First-principles data

In₂Ba₃TlO₃ (Pmma) | DFT-r2SCAN | energy of formation -1.76 eV/atom
GeAsH (P3m1) | DFT-HSE06 | theoretical least direct gap 2.49 eV | theoretical band gap with spin-orbit coupling 2.10 eV
PtCoSi (Pnma) | r2SCAN, with independent particles | film's extinction coefficient k at 193 nm 1.96 | film's refractive index n at 193 nm 2.25 | thickness for an optical density of 3 at 193 nm 53 nm
K2PdPoSe (Imm2) | vdW-DF-cx | net moment 0.00 μB/atom
TaOBr₃ (P2₁/m) | DFT-r2SCAN | density 4.23 g/cm³ | cohesive energy 4.61 eV/atom
BiSrK₆ (P4/nmm), wavelength: 633, thickness: 10 | r2SCAN, for the best-conducting or the mean polarisation | energy of the lowest plasmon for the best-conducting or the mean polarisation 1.89 eV
LuRb₃Ge₂O₇ (P6₃/mmc) | r2SCANh | volume 17.1 Å³/atom
Ta₂Ca₂O₇ (Imma) | DFT-HSE06 | theoretical band gap 4.90 eV
Hf₂SrN₃ (P-3m1) | DFT-r2SCAN | shear modulus 142 GPa | Young's modulus 343 GPa
rhombohedral GaF₃, no spin | DFT-r2SCAN | volume 11.6 Å³/atom; vs experiment: GaF3 (R-3c): volume 11.77 Å³/atom (293 K, diffraction)
WN₂ (P-6m2) | an optimally tuned hybrid (PBE-based, with a spin-orbit correction) | theoretical excess of the least direct gap over the band gap, by the optimally tuned hybrid 0.28 eV
m-TaS₃ | DFT-r2SCAN | width of the clear window above the lowest plasmon 0.00 eV | width of the hyperbolic range of photon energy 0.59 eV | chroma C* 4 | lightness L* 65 | redness a* -4 | yellowness b* -1
marcasite-type RuTe2 (Pnnm), temperature: 600, bands: hse06, doping: 21 | Boltzmann transport with scattering in proportion to the density of states (r2SCAN's bands fitted to HSE06's, with spin-orbit coupling) | Seebeck coefficient with 10²¹ electrons per cm³ at 600 K, with scattering in proportion to the density of states -70 μV/K | Seebeck coefficient with 10²¹ holes per cm³ at 600 K, with scattering in proportion to the density of states -13 μV/K
Ni₂PaDyB₈ (Imm2) | DFT-r2SCAN (remark: 4f moments left out) | net moment 0.00 μB/atom
BeB₂CN₄ (I-4), (1 1 0) surface plane | DFT-r2SCAN | ionization energy 5.76 eV
Ta2CAs (P63/mmc) | Ziman's formula (on r2SCAN's electron-phonon coupling, with PBEsol's spin-orbit correction) | rise of the phonon-limited resistivity with temperature at 300 K in r2SCAN, with any correction for spin-orbit coupling 0.392 % per K
In3GaO6 (R-3), (21-31) surface | DFT-r2SCAN | ionization energy 6.20 eV
Zn₂TeSe (R3m) | r2SCAN+rVV10 | shear modulus 27 GPa | Young's modulus 70 GPa
B1 GaN | DFT-HSE06 | volume 9.3 Å³/atom; vs experiment: GaN (P63mc): volume 11.52 Å³/atom (diffraction)
YHg2 (P-62m) | DFT-PBEsol | density 11.77 g/cm³ | states at Fermi level 0.30 per eV per atom
In₃TbF₆ (R3) | DFT-HSE06 (remark: 4f levels left out) | theoretical band gap 3.08 eV
K₃HTe (Pm-3m) | DFT-r2SCAN | bulk modulus 17 GPa
PtPd₃Ca₆O₁₂ (P-1) | DFT-r2SCAN | bulk modulus 115 GPa
Mg₄O (R-3m) | DFT-r2SCAN | density 2.21 g/cm³ | energy above competing phases 196 meV/atom | cohesive energy 2.93 eV/atom | states at Fermi level 0.29 per eV per atom
Mo₃Ta (Imma), (1 1 0) surface plane | DFT-r2SCAN | work function 3.99 eV
Ru₄PrB₄ (P4₂/n), (3 1 0) surface plane | DFT (LDA) | work function 4.55 eV
NiTc₉ (Amm2) | isotropic Eliashberg theory in PBEsol | superconducting temperature by isotropic Eliashberg theory 9.7 K
TiZrHf₂N₄ (R-3m) | DFT-r2SCAN | net moment 0.00 μB/atom
Cr₃VB₈ (Pm) | DFT-PBEsol | density 5.21 g/cm³ | energy above competing phases 36 meV/atom | states at Fermi level 0.47 per eV per atom
ZnIr₂NiLi₂ (Amm2) | DFT-r2SCAN | net moment 0.00 μB/atom
NbTaC₂ (R-3m) | DFT-r2SCAN | shear modulus 224 GPa | Young's modulus 546 GPa
ErScZr2Ru4 (P4mm) | DFT-HSE06 (remark: 4f levels left out) | theoretical band gap 0.00 eV